Simulation summary

- HfMoO5 (Pmn21), -1.2% uniaxial strain along [010]: DFT-PBE calculated VBM–CBM gap 0.7 eV
- baddeleyite (zirconia): DFT-PBE calculated VBM–CBM gap 3.6 eV; vs observed: band gap = 5.5 eV